Mn3Ir(0001) in No. 194, t_film = 4.0 Å
functional: PBE
remark: doubtful
E_vac − EF: 5.05 eV

indium(001) in No. 229, t_film = 5.6 Å
functional: PBEsol
E_vac − EF: 4.21 eV
experiment: In (I4/mmm): work function 4.09 eV (polycrystal, photoelectric effect)

ordered Zr0.5Ti0.5Si0.5Ge0.5(010) in No. 11, t_film = 3.7 Å
functional: PBEsol
E_vac − EF: 4.02 eV

PtCdSb3 in No. 107, 2D form, 1-layer
functional: PBE+D3(BJ)
remark: doubtful
E_vac − EF: 4.33 eV

Sb2SeTe2, neutral vacancy on the Sb sublattice (next to 6 Te) in a sheet, 35 atoms/cell
functional: r2SCAN
remark: doubtful
E_vac − EF: 5.58 eV

CrB-type vanadium monoboride(001) in No. 63, t_film = 8.9 Å
functional: r2SCAN
E_vac − EF: 3.94 eV

AgNiSn2 in P-3m1, (10-10) surface, 3.6 Å film
functional: LDA
E_vac − EF: 4.38 eV

TaWN2 in Cm, (010) surface, 7.6 Å film
functional: r2SCAN
E_vac − EF: 3.85 eV

indium monotelluride(101) in No. 140, t_film = 10.8 Å
functional: r2SCAN
E_vac − EF: 4.23 eV

pyrite-type palladium diselenide(010), t_film = 6.3 Å
functional: PBE
E_vac − EF: 5.11 eV
experiment: PdSe2 (puckered pentagonal layered, Pbca): work function 4.88 eV (film, 20 layers, Kelvin probe force microscopy)

MnZn(110) in No. 221, t_film = 8.3 Å
functional: PBEsol
E_vac − EF: 4.75 eV

PtAu in P4/mmm, (101) surface, 6.4 Å film
functional: PBEsol
E_vac − EF: 5.26 eV

ordered Hf0.5Zr0.5Si(100) in No. 11, t_film = 10.6 Å
functional: r2SCAN
E_vac − EF: 3.59 eV

CoNi2Si6 in I4/mmm, (100) surface, 7.6 Å film
functional: r2SCAN
E_vac − EF: 4.97 eV

Hf2Ti2C3N(11-20) in No. 166, t_film = 6.3 Å
functional: LDA
E_vac − EF: 3.36 eV

CoMnN2(11-20) in No. 160, t_film = 7.4 Å
functional: PBEsol
remark: doubtful
E_vac − EF: 5.26 eV

PdCuSn2 in Pnnm, (010) surface, 14.1 Å film
functional: PBE
E_vac − EF: 4.28 eV

WMo2(010) in No. 69, t_film = 6.7 Å
functional: rev-vdW-DF2
E_vac − EF: 4.97 eV

MgIn(110) in No. 123, t_film = 13.7 Å
functional: PBEsol
E_vac − EF: 3.98 eV

Ga2AlNAs2 in I-4m2, (100) surface, 5.6 Å film
functional: MS2
E_vac − EF: 4.74 eV

GaSBr, As atom occupying a S lattice site in a sheet, x_As = 25%
functional: PBEsol
remark: doubtful
E_vac − EF: 5.85 eV

B27 titanium monosilicide(100), t_film = 12.9 Å
functional: PBE
E_vac − EF: 2.91 eV

NbWMo, thin film exposing the (010) face, approximately 9 Å thick, indexed in the ordered unit cell, with Ta on the outermost Mo sites
functional: PBEsol+SOC
E_vac − EF: 4.77 eV

lutetium dihydride, thin film exposing the (111) face, thickness ≈ 14 Å, Br substituted for the outermost H
functional: PBE
E_vac − EF: 3.71 eV